Simulation summary

crystal, symmetry, case, functional, remark, calculated energy band gap [eV], experiment
MnGeI4, C2/m, -, PBEsol+DMFT, -, 2.72, -
LuO6SbZn2, R3, -, DFT-r2SCAN, -, 2.90, -
Ag2PbPd3, Cmmm, -, DFT-HSE06, -, 0.00, -
In2SiSTe2, P3m1, -, DFT-HSE06, -, 0.00, -
Hf2TiTe6, C2/m, -1% biaxial strain in the (100) plane, rev-vdW-DF2, -, 0.00, -
WSn2S5Se, P3m1, -, r2SCAN+SOC, -, 0.00, -
Pb5CdSeTe5, P3m1, -, TASK, -, 1.28, -
AgCu3Nb4O12, P1, under an applied pressure of 2.5 GPa, DD-RSH-CAM, -, 2.40, -
NbPtTa, Fmmm, -, HSEsol, -, 0.00, -
CoFe13Ir2, P4/mmm, -, DFT (LDA), -, 0.00, -
Ir3Y2Zr, P4/mmm, -2% biaxial strain parallel to (001), DFT-PBEsol, -, 0.00, -
MgRbSb, P4/nmm, -, DFT-r2SCAN, -, 1.48, -
PtS6Te2, C2/m, "uniaxial ε_[010] = +1.5%, ε⊥ = 0", HSE06+D3, -, 1.37, -
CN2Pd, P6_3/mmc, -, HSEsol, "doubtful: a missing or small moment may come from starting with too little spin, or none", 0.00, -
Al4As3Ga4P5, P3m1, -, vdW-DF3-opt1, -, 0.94, -
Na2LiNiH6, Fm-3m, at 3 GPa, v2-sregTM, -, 0.00, -
L12-ordered AgCu3, -, -, HSE03, -, 0.00, -
ScInTe3, Cmc21, -, HSE06+D3(BJ), -, 1.17, -
SiSe2 (silicon diselenide), C222_1, -, DFT (LDA), -, 1.66, SiSe2 (phase not stated): band gap 2.4 eV
Te2O2SeS, Pm, "+2% biaxial strain in the (001) plane, other dimensions held", HSE06+D3, -, 2.15, -
C5H12O4, I-4, -, DSH, -, 9.51, -
MgSb2O6 (magnesium antimonate), P-42_1m, -, B1WC, -, 1.60, "MgSb2O6 (P42/mnm): optical gap 4.05 eV (the middle of three measurements from 3.86 to 4.3 eV, at an unstated temperature)"
pseudocubic cadmium indium selenide, -, at the lattice parameters of MgIn2Se4, PBEsol+D3(BJ), -, 0.94, "unstrained CdIn2Se4 (pseudocubic, P-42m): band gap 1.61 eV (300 K, indirect, optical)"
Cd5S3SeTe, R3m, -, DFT-HSE06, -, 0.00, -